First-principles data

HfTi2TaN4 [P2/m]
functional: DFT (r2SCAN)
N(E) within ~0.2 eV of EF: 0.416 states/eV per atom

Nb2VN3 [No. 187], same cell size and shape as VW2N3
functional: DFT (PBEsol)
N(E) within ~0.2 eV of EF: 0.135 states/eV per atom

Sn3Ge6Si [No. 160], (0001) biaxial strain, ε = -1%
functional: DFT (PBEsol)
N(E) within ~0.2 eV of EF: 0.055 states/eV per atom
strain energy: 2.454 meV atom⁻¹
direction-averaged in-plane stress σip (positive for tension): -1.395 GPa

WPtS2Te2 [No. 156]
functional: DFT (LDA)
N(E) within ~0.2 eV of EF: 0.515 states/eV per atom

WTiSSe3 [P3m1]
functional: DFT (PBEsol)
N(E) within ~0.2 eV of EF: 0.219 states/eV per atom

PdLiMg2 [No. 225], same cell size and shape as Mg2PtPd
functional: WC
N(E) within ~0.2 eV of EF: 0.383 states/eV per atom
mean magnitude of the group velocity on the Fermi surface: 8.462 10⁵ m/s

ε-Ag3Sn [Pmmn], -0.8% uniaxial strain along [001]
functional: r²SCAN+rVV10
N(E) within ~0.2 eV of EF: 0.270 states/eV per atom

Sn2Fe3Cr3 [No. 187], +1% [0001] uniaxial strain
functional: vdW-DF-cx
N(E) within ~0.2 eV of EF: 0.712 states/eV per atom
electron spin polarization in an energy window around EF: 16.25 %
largest on-site spin moment: 2.179 Bohr magnetons

TiMoN2 [P-3m1]
functional: DFT (PBE)
remark: doubtful
N(E) within ~0.2 eV of EF: 0.291 states/eV per atom
mean magnitude of the group velocity on the Fermi surface: 3.348 10⁵ m/s

L12 Ni3Ge
functional: DFT (LDA)
remark: doubtful
N(E) within ~0.2 eV of EF: 0.459 states/eV per atom

NbVS4, 2D sheet
functional: DFT (LDA)
N(E) within ~0.2 eV of EF: 0.907 states/eV per atom
largest on-site spin moment: 0.000 Bohr magnetons

HgSnS2 [No. 99]
functional: DFT (LDA)
remark: doubtful
N(E) within ~0.2 eV of EF: 0.213 states/eV per atom

Al2ZnSrAs [No. 156]
functional: DFT (PBEsol)
N(E) within ~0.2 eV of EF: 0.258 states/eV per atom

KSbP2 [No. 227]
functional: DFT (LDA)
N(E) within ~0.2 eV of EF: 0.890 states/eV per atom

Ti2GeO [No. 65], same cell size and shape as Ti2SnO
functional: DFT (PBEsol)
N(E) within ~0.2 eV of EF: 0.393 states/eV per atom
mean magnitude of the group velocity on the Fermi surface: 3.512 10⁵ m/s

NiAs-type SnPt [No. 194], -1.5% [0001] uniaxial strain
functional: LAK
N(E) within ~0.2 eV of EF: 0.334 states/eV per atom
mean magnitude of the group velocity on the Fermi surface: 10.95 10⁵ m/s

RhLaGe3 [No. 107], (110) biaxial strain, ε = -1.2%
functional: AM05
N(E) within ~0.2 eV of EF: 0.346 states/eV per atom

MoH [P42/mmc]
functional: SCAN
N(E) within ~0.2 eV of EF: 0.482 states/eV per atom
mean magnitude of the group velocity on the Fermi surface: 5.366 10⁵ m/s

NiCu2Al [P2/m], +0.5% biaxial strain in the (001) plane
functional: DFT (LDA)
N(E) within ~0.2 eV of EF: 0.450 states/eV per atom
mean magnitude of the group velocity on the Fermi surface: 5.349 10⁵ m/s

PdCo4Fe5 [No. 123]
functional: DFT (PBEsol)
N(E) within ~0.2 eV of EF: 0.753 states/eV per atom
electron spin polarization in an energy window around EF: -64.09 %
largest on-site spin moment: 2.842 Bohr magnetons

Sr4AuInN2 [Amm2]
functional: LAK
N(E) within ~0.2 eV of EF: 0.198 states/eV per atom

HfZrC2 [P4/mmm], -3.6% uniaxial strain along [001]
functional: PW91
N(E) within ~0.2 eV of EF: 0.130 states/eV per atom

NiPtCoFe3 [No. 156], (0001) biaxial strain, ε = -1.5%
functional: DFT (PBEsol)
N(E) within ~0.2 eV of EF: 1.057 states/eV per atom
electron spin polarization in an energy window around EF: 0.75 %
largest on-site spin moment: 2.486 Bohr magnetons

Ni [Fm-3m], +1.6% uniaxial strain along [001], other dimensions held
functional: DFT (LDA)
N(E) within ~0.2 eV of EF: 1.718 states/eV per atom
mean magnitude of the group velocity on the Fermi surface: 2.764 10⁵ m/s
electron spin polarization in an energy window around EF: -79.12 %
largest on-site spin moment: 0.643 Bohr magnetons
measured: unstrained Ni (Fm-3m): ordered moment = 0.6 μB (for Ni, reduced to saturation at 0 K)

PtZn2Li [No. 225]
functional: DFT (r2SCAN)
N(E) within ~0.2 eV of EF: 0.290 states/eV per atom
mean magnitude of the group velocity on the Fermi surface: 10.55 10⁵ m/s

NbGaO2Se2 [No. 65]
functional: revPBE
remark: doubtful
N(E) within ~0.2 eV of EF: 0.094 states/eV per atom

SnInAg6 [No. 123]
functional: LDA (VWN)
remark: doubtful
N(E) within ~0.2 eV of EF: 0.346 states/eV per atom

BiSb3Te6 [Cm], +2% biaxial strain in the (100) plane
functional: PBE+D3(BJ)
remark: doubtful
N(E) within ~0.2 eV of EF: 0.045 states/eV per atom

Heusler SnFe2Ti [No. 225]
functional: DFT (PBE)
remark: doubtful
N(E) within ~0.2 eV of EF: 0.127 states/eV per atom

MoPAs [No. 8]
functional: DFT (PBEsol)
N(E) within ~0.2 eV of EF: 0.279 states/eV per atom

NiCoB [No. 69], (100) biaxial strain, ε = -3.6%
functional: DFT (LDA)
N(E) within ~0.2 eV of EF: 0.865 states/eV per atom
electron spin polarization in an energy window around EF: -9.18 %
largest on-site spin moment: 0.302 Bohr magnetons

VTaS5 [No. 107], at a pressure of 1 GPa
functional: DFT (PBE)
N(E) within ~0.2 eV of EF: 0.561 states/eV per atom